Within rev-vdW-DF2, neutral V_Se (next to 2 Pd and 1 Sn) in a sheet of Pd1 Se4 Sn1 (calculated in a cell of 36 atoms) is found to have an ionization potential (IP) of 5.49 eV.
Within GAM, the (112̄0) surface plane of Al1 Ba1 Zn2 (space group R3̄m, rhombohedral) (8.8-Å-thick slab) is found to have an electron work function of 3.12 eV.
O_N (site 2 of 8) in ordered In₀.₁₂₅Al₀.₈₇₅N (space group Pm, monoclinic) (1-in-16 replacement) was studied in MACE-MPA-0 (machine-learned potential), where its energy of substitution equals -1.98 eV.
The (112̄0) surface plane of Ag1 Se2 Y1 (space group P3̄m1, trigonal) (8.0-Å-thick slab) was studied in MACE-MPA-0+D3(BJ) (machine-learned potential), where its surface energy per unit area equals 0.89 J m⁻².
When Cd2P3I (C2/c) is measured, a = 8.255, b = 9.304, c = 7.514 Å (on the paper's own axes). Cd2P3I (space group C2/c) was studied in HSE06 hybrid DFT, where its a-axis length equals 8.315 angstrom, its b equals 9.356 angstrom, its c lattice constant equals 7.575 angstrom, its ρ equals 5.080 g cm⁻³, its mean NN distance equals 2.468 angstrom and its β (conventional cell) equals 99.42 deg.
Within WC, the (010) surface of Co5NiGa6 (space group Cmmm) (18.1 Å film) is found to have a net magnetization of 0.02 Bohr magnetons per atom.
In4Bi (space group C2/m) was studied in PBEsol+D3(BJ), where its density of electronic states g(E) within roughly 0.2 eV on either side of the Fermi level equals 0.462 states/eV per atom.
Within HSE06 hybrid DFT, Lu4 O9 Sr3 (space group R3, rhombohedral) is found to have an a-axis length of 5.868 angstrom and a c lattice constant of 24.80 angstrom.
Within DFT (PBEsol), a neutral O interstitial in LaPd2O4 (space group I41/a) (28-atom cell) is found to have a density of electronic states g(E) within roughly 0.4 eV on either side of the Fermi level of 0.520 states/eV per atom.
Pd_Ga in wurtzite GaAs (space group P6₃mc, hexagonal) (1-in-18 replacement) was studied in BEEF-vdW (remark: doubtful: it includes the strain energy of another functional's geometry), where its energy of substitution equals 1.57 eV.
Within DFT (PBEsol), Al1 Bi3 Cs3 Ga2 H3 (space group R3, rhombohedral) is found to have a speed of sound (shear waves, polycrystal) of 1.530 km s⁻¹ and a θ_D from the mean sound velocity of 164.6 K.
Within DD-PBE0, neutral V_Sb (site 6 of 7) in Al6 In1 Sb7 (space group R3m, rhombohedral) (calculated in a cell of 42 atoms) (remark: doubtful: the step to a band edge, which was taken from another method's bands, may not hold here) is found to have a calculated gap between the highest occupied and lowest unoccupied levels of 0.000 eV.